According to DFT (r2SCAN), the (11-22) face of hexagonal LuCo3Be2 [#191] has a work function Φ of 4.09 eV. According to DFT (r2SCAN), hexagonal CaNi2Al [#194] has a r2SCAN full-QHA average linear CTE at 300 K of 12.2 ppm/K, a r²SCAN coefficient of thermal expansion along the direction of lowest expansion at 300 K of 8.2 ppm/K and a maximum directional CTE α_max (r2SCAN, 300 K) of 19.0 ppm/K. According to DFT (r2SCAN), rhombohedral Al2(CN2)3 [#167] has a lattice thermal conductivity κa at 300 K from r2SCAN BTE calculations of 12.83 W/mK, a phonon thermal conductivity along b at 300 K from r²SCAN Boltzmann transport calculations of 12.83 W/mK, a c-axis κ_lat at 300 K from first-principles Boltzmann transport (r²SCAN) of 19.02 W/mK, a phonon mean free path at which the normalized cumulative κL reaches 0.5 (BTE with r2SCAN, T = 300 K) of 30.7 nm, a lattice contribution to the thermal conductivity at 300 K (directional average, single isotope per element, r2SCAN + BTE) of 14.90 W/mK and a four-phonon contribution to the total scattering rate of heat-carrying phonons at 300 K (BTE, r2SCAN) of 14.2 %. At the DFT (r2SCAN) level, rock-salt lanthanum monotelluride shows an atomic volume of 34.2 Å³/atom. Experimentally, it has a volume of 33.11 Å³/atom (diffraction). According to DFT (r2SCAN), trigonal Mg3BiSb [#156] has an ε_elec from r2SCAN of 12.87. According to DFT (r2SCAN), Ca2Ni2Zn [Immm] has a r2SCAN resistivity of a square wire of width 8 nm at 300 K, including any spin-orbit correction of 19.9 μΩ·cm, a Drude scattering time τ at 300 K of 13.4 fs, a phonon-limited resistivity at 77 K from the Ziman formula (r2SCAN, including any spin-orbit correction) of 3.20 μΩ·cm, a Drude plasma frequency calculated with r2SCAN of 4.65 eV, a phonon-limited TCR at 300 K (r2SCAN, including any SOC correction) of 0.350 % per K and a resistivity along the most resistive direction divided by that along the least resistive (r²SCAN, any spin-orbit correction included) of 1.70. According to r2SCAN, from the Fermi surface, tetragonal BaCo2Ge2 [#139] has an average Drude plasma frequency of 2.39 eV. At the DFT (r2SCAN) level, the (0001) face of rhombohedral Li2Ca2Cu15 [#166] shows a γ_surf of 1.29 J/m2. At the hybrid DFT (HSE06) level, Ga4TiO8 [C2/m] shows a calculated lowest direct bandgap of 4.27 eV and a calculated Eg^SOC of 4.26 eV. According to r2SCAN+rVV10, tetragonal MgTiIn2 [#123] has a C*ab of 2, a L* of 81, a CIE a* of -2, a CIELAB yellow-blue coordinate b* of -2, a lowest principal plasma energy of 3.17 eV and a middle principal plasma frequency normalised by the highest of 0.78. According to DFT (r2SCAN), the (10-10) surface of Ti2GeN [P63/mmc] has a work function Φ of 3.57 eV. At the DFT (r2SCAN) level, the (10-11) face of rhombohedral Mn4Fe3Al [#166] shows a γ_surf of 1.80 J/m2. According to DFT (r2SCAN), monoclinic Cu2In2TeS3 [#5] has a lattice thermal conductivity κa at 300 K from r2SCAN BTE calculations of 6.36 W/mK, a phonon thermal conductivity along b at 300 K from r²SCAN Boltzmann transport calculations of 6.00 W/mK, a c-axis κ_lat at 300 K from first-principles Boltzmann transport (r²SCAN) of 6.65 W/mK, a phonon mean free path at which the normalized cumulative κL reaches 0.5 (BTE with r2SCAN, T = 300 K) of 136.7 nm, a lattice contribution to the thermal conductivity at 300 K (directional average, single isotope per element, r2SCAN + BTE) of 6.33 W/mK and a four-phonon contribution to the total scattering rate of heat-carrying phonons at 300 K (BTE, r2SCAN) of 16.4 %. At the r2SCAN's bands fitted to HSE06's (with spin-orbit coupling) level, monoclinic BeGeAsP [#9] shows an electronic band gap used (HSE06 hybrid functional, spin-orbit effects included) of 1.32 eV. According to Meep, on r2SCAN+U with the gap of HSE06, rhombohedral MgNi4O8 [#166] (gap: HSE06, wavelength: 290, period: 150, width: 45, height: 225) has an extinction ratio of the wire-grid polarizer at 290 nm of 29.3 dB and a wire grid polariser transmission at 290 nm of 29 %. According to r2SCAN, from the optical spectrum, V2SnC MAX phase [P63/mmc] has a conduction-electron plasma energy of 4.74 eV.